Computed values

Crystal, Space group, Case, Method, Remark, Result, lab value
Ag2HgSiTe4, I-42m, -, PBEsol0, -, computed minimum vertical band gap 1.178 eV, -
GeSi2, Imma, -0.5% axial strain in the [010] direction, revTPSS, -, computed band gap 0.40 eV, -
ordered Ta0.5Nb0.5W0.5Mo0.5, I4/mmm, -, HSE06, -, lowest zone-centre optic mode frequency (negative when imaginary) 112.2 1/cm, -
Pd3Pt6ScY2, C2/m, -, HSEsol, -, mean atomic volume 16.2 Å³ per atom, -
Al2Rh4NbTi, Pmm2, -, SevenNet-l3i5 (machine-learned potential), -, lowest zone-centre optic mode frequency (negative when imaginary) 54.48 1/cm, -
ZnRhMg, Amm2, "(100) biaxial strain, ε = +2%", PBEsol, -, DOS near EF (about ±0.2 eV) 0.257 states/eV per atom; energy difference ΔE with respect to the unstrained lattice 8.130 meV per atom; mean in-plane stress σ∥ (positive = tensile) 4.305 GPa, -
rutile WO2, P4_2/mnm, -, r2SCAN, -, DOS near EF (about ±0.4 eV) 0.270 states/eV per atom, -
Pt2YB2C, I4/mmm, -, PBEsol, -, ab-plane ρ × λ 12.03 10⁻¹⁶ Ω m²; ρλ figure of merit for c-axis transport 10.58 10⁻¹⁶ Ω m²; Poisson's ratio (Hill) 0.323; isotropic aggregate VP 5.509 km/s; transverse elastic wave velocity in the polycrystal 2.816 km/s; elastic Debye temperature θD 403.2 K, -
NiFeMn, Imm2, -, SevenNet-0 (machine-learned potential), without LO-TO splitting, ω_max(Γ) 224 1/cm, -
ordered Zn0.5Hg0.5Se0.75Te0.25, P3m1, using the Cd2Hg2Se3Te cell parameters, r2SCAN, -, lowest zone-centre optic mode frequency (negative when imaginary) 23.01 1/cm, -
Ni4Co, Immm, -, SOGGA, -, DOS near EF (about ±0.2 eV) 1.301 states/eV per atom; spin polarisation in the vicinity of the Fermi level -75.22 %; maximum local spin moment 1.710 μB, -
ScFClI, R3m, -, rVV10, -, elastic modulus C33 36.94 GPa; elastic modulus C44 7.78 GPa; Poisson's ratio (Hill) 0.331, -
GaAgAu2, R-3m, -, MACE-MPA-0 (machine-learned potential), -, ΔEf -0.06 eV per atom, -
ordered Mg0.5Cd0.5S, P3m1, "uniaxial strain ∥ [1-100]: -3%, transverse dimensions constant", RS-DDH, -, computed minimum vertical band gap 3.374 eV, -
V3Ta2HfC3, P3m1, -, optPBE-vdW, -, DOS near EF (about ±0.2 eV) 0.607 states/eV per atom, -
Pb3ZrSr4O12, P-1, "(010) biaxial strain, ε = -0.8%", LDA, -, computed band gap 1.34 eV, -
LaBr2I, R-3m, -, HSE06+D3(BJ), -, CBM effective mass 0.98 m0, -
Cu3Pt, P6_3/mmc, -, PBEsol, without LO-TO splitting, ω_max(Γ) 244 1/cm, -
GaCoRuZr, F-43m, -, PBEsol, -, mean atomic volume 14.2 Å³ per atom, -
spinel Ga2ZnO4, -, -1.5% axial strain in the [111] direction, r2SCAN, without LO-TO splitting, ω_max(Γ) 716 1/cm, "unstrained Ga2ZnO4 (Fd-3m): highest zone-centre phonon 706 cm⁻¹ (powder, Raman)"
Sn3TeSe5, R3, "(0001) biaxial strain, ε = +0.75%", r2SCAN+rVV10, -, lowest zone-centre optic mode frequency (negative when imaginary) 58.48 1/cm, -
ordered Hf0.75Ti0.25Se1.25Te0.75, P3m1, -, r2SCAN+rVV10, -, mean atomic volume 26.4 Å³ per atom, -
TaScCa2O6, Fm-3m, -, PBEsol, -, ΔEf -3.15 eV per atom, -
GaZn3InSe6, R3m, -, PET-OMAD-S+D3(BJ) (machine-learned potential), without LO-TO splitting, ω_max(Γ) 271 1/cm, -
NbAlO4, Cmmm, -, LDA, doubtful: it includes the strain energy of another functional's geometry, ΔEf -3.16 eV per atom, -
Al3CuRh2W2, P4mm, -, LDA, -, mean atomic volume 14.0 Å³ per atom, -
ordered Ga0.25Al0.75As0.75Sb0.25, Cm, "(100) biaxial strain, ε = -1.5%", r2SCAN+rVV10, -, computed band gap 1.03 eV, -
Zr2VCr, R-3m, on the lattice of Zr2VMo, MACE-MPA-0 (machine-learned potential), -, highest phonon frequency at q = 0 for the cell used in the calculation 165.3 1/cm, -
GaNiTa, P-6m2, -, RPA@r2SCAN, -, ΔEf -0.33 eV per atom, -
ordered Li2ZrSe1.5S1.5, Cm, -, PBEsol, -, mean atomic volume 20.5 Å³ per atom, -
In2FeMn, P4/mmm, -, HISS, doubtful: it relaxed to a cell whose proportions differ from the given one's by over 8%, net magnetization 1.71 μ_B/atom, -
ZnPb3Te4, R3m, -, LDA, without LO-TO splitting, ω_max(Γ) 198 1/cm, -